* trigonal CoNi<sub>2</sub>Si<sub>6</sub> in P-3m1, no. 164, (10-10) facet, 6.6-Å-thick slab: GGA-PBE ⟨d<sub>NN</sub>⟩ 2.301 angstrom, geometric slab thickness excluding atomic radii 5.391 angstrom, closest atom–atom distance 2.247 angstrom
* rhombohedral MoO<sub>3</sub> in R-3m, no. 166: GGA-PBEsol maximum zone-centre vibrational frequency of the computational cell 974.8 cm⁻¹
* tetragonal HfZrGe<sub>2</sub>O<sub>8</sub> in I-4, no. 82, F incorporated on the O sublattice (F<sub>O</sub>) (site 1 of 2), 1 out of 16: GGA-PBE total magnetization of the cell 1 Bohr magnetons, largest atomic spin magnetic moment 0.747 Bohr magnetons
* β-Si<sub>3</sub>N<sub>4</sub> in P6<sub>3</sub>/m, no. 176, (0001) facet, 4.4-Å-thick slab: GGA-PBEsol ionization potential 5.85 eV
* orthorhombic WMoSi<sub>4</sub> in Cmmm, no. 65, (010) facet, 7.8-Å-thick slab: GGA-PBE DOS near E<sub>F</sub> (about ±0.2 eV) 0.480 states/eV per atom
* orthorhombic ZrN in Immm, no. 71: GGA-PBE DOS near E<sub>F</sub> (about ±0.4 eV) 0.337 states/eV per atom, isotropically averaged Drude plasma energy 8.690 eV, (ρλ)_avg over directions 6.726 10⁻¹⁶ Ω m²; vs measured: ZrN (Fm-3m): plasma energy = 7.66 eV (film, 295 K, Drude-Lorentz fit to published optical spectra)
* hexagonal BN in P-6m2, no. 187, 2D slab, 1 ML: LDA (remark: doubtful: it includes the strain energy of another functional's geometry) E<sub>form</sub> -1.50 eV per atom
* rhombohedral Zn<sub>3</sub>CdTe<sub>3</sub>Se in R3m, no. 160: Stillinger-Weber (force field) bulk modulus K 59 GPa
* wurtzite AlP in P63mc, (10-10) surface, 10.0 Å film: GGA-PBEsol conduction band minimum below the vacuum level 3.97 eV
* trigonal AuCuSn<sub>2</sub> in P-3m1, no. 164, (11-20) facet, 6.5-Å-thick slab: GGA-PBE surface energy σ 0.72 J m⁻²
* cubic Cd<sub>4</sub>Te<sub>3</sub>S in P-43m, no. 215: PBE0@PBE calculated bandgap energy 1.93 eV
* MAX-phase Mo<sub>2</sub>GaC, W incorporated on the Mo sublattice (W<sub>Mo</sub>), 25% W-doped: r²SCAN DOS near E<sub>F</sub> (about ±0.4 eV) 0.542 states/eV per atom
* monoclinic In<sub>2</sub>Al<sub>5</sub> in C2/m, no. 12, (100) facet, 8.9-Å-thick slab: LDA ⟨d<sub>NN</sub>⟩ 2.800 angstrom, geometric slab thickness excluding atomic radii 8.111 angstrom, closest atom–atom distance 2.716 angstrom
* orthorhombic Co<sub>2</sub>Cu<sub>2</sub>Al in Imm2, no. 44, (110) facet, 6.2-Å-thick slab: LDA vacuum work function 4.93 eV
* monoclinic IrPtSi<sub>2</sub> in P2<sub>1</sub>/m, no. 11, (010) facet, 5.3-Å-thick slab: GGA-PBE vacuum work function 4.91 eV
* rock-salt InP in Fm-3m, (110) surface, 7.7 Å film: rSCAN (remark: doubtful: it includes the strain energy of another functional's geometry) surface energy σ 0.63 J m⁻²; vs measured: InP (F-43m): surface energy = 0.86 J/m² ((110) face, fracture surface energy)
* SrFe<sub>2</sub>As<sub>2</sub>, (101)-oriented film, thickness ≈ 8 Å, Bi substituted for the outermost As: r²SCAN net magnetic moment μ 1.07 μ_B/atom
* orthorhombic Hg<sub>3</sub>Zn<sub>2</sub>Te<sub>5</sub> in Imm2, no. 44: r²SCAN E<sub>form</sub> -0.33 eV per atom
* trigonal GaAl<sub>3</sub>N<sub>3</sub>P in P3m1, no. 156, (11-20) facet, 6.6-Å-thick slab: GGA-PBEsol ionization potential 5.00 eV
* monoclinic K<sub>2</sub>CaC<sub>2</sub>O<sub>6</sub> in C2/m, no. 12, neutral K-site vacancy (V<sub>K</sub>), 33-atom simulation cell: optB86b-vdW (remark: doubtful: the moment doesn't fit the electron count, so bands are partly filled on this k-mesh) calculated largest energy gap near the Fermi level 4.593 eV, calculated electronic gap between occupied and empty levels 0.000 eV
* trigonal Sn<sub>3</sub>Si in P3m1, no. 156: GGA-PBE DOS near E<sub>F</sub> (about ±0.4 eV) 0.141 states/eV per atom, maximum zone-centre vibrational frequency of the computational cell 310.6 cm⁻¹, mixing energy relative to Si and Sn in the P63/mmc structure 119.1 meV atom⁻¹
* ScAlO3 in R3m, Ti substituting for Sc, 1 in 7: LDA+U total magnetization of the cell 1 Bohr magnetons, largest atomic spin magnetic moment 0.884 Bohr magnetons
* rhombohedral Hg<sub>4</sub>ZnSeTe<sub>4</sub> in R3m, no. 160: Stillinger-Weber (force field) (remark: without LO-TO splitting) maximum zone-center phonon frequency (no LO-TO splitting) 265 cm⁻¹
* zinc blende SiGe in F-43m, no. 216: HSE03 calculated bandgap energy 0.96 eV; vs measured: Si0.5Ge0.5 (alloy, amorphous): optical gap = 1.43 eV (film, hydrogenated a-Si,Ge:H, about 50 at.% Ge, magnetron sputtered, Tauc plot)
* L10 NiPt: GGA-PBE net magnetic moment μ 0.54 μ_B/atom; vs measured: NiPt (disordered, Fm-3m): saturation moment per atom = 0.25 μB (disordered, vibrating sample magnetometer)
* Si2N2O in Cmc21, (010) surface, 11.0 Å film: LDA surface energy σ 2.36 J m⁻²
* hexagonal NbWSe<sub>4</sub> in P-6m2, no. 187, neutral Nb antisite on the W site (Nb<sub>W</sub>), 24-atom simulation cell: GFN1-xTB (tight binding) DOS near E<sub>F</sub> (about ±0.4 eV) 0.831 states/eV per atom
* trigonal In<sub>2</sub>GaAs<sub>3</sub> in P3m1, no. 156: GGA-PBE unit-cell edge length a 4.272 angstrom, c-axis lattice parameter 20.96 angstrom
* orthorhombic Cu<sub>2</sub>InAl<sub>3</sub> in Fmm2, no. 42: GGA-PBEsol E<sub>form</sub> -0.09 eV per atom
* hexagonal La<sub>2</sub>O<sub>3</sub>, neutral O-site vacancy (V<sub>O</sub>) (6-fold site), oxygen-rich, 30 atoms/cell: r²SCAN E<sub>f</sub> 6.59 eV
* monoclinic Zn<sub>3</sub>S<sub>2</sub>Se in Cm, no. 8: Stillinger-Weber (force field) mean atomic volume 21.0 Å³/atom
* clinopyroxene MgGeO3 in C2/c, (001) surface, 7.6 Å film: GGA-PBEsol surface energy σ 1.37 J m⁻²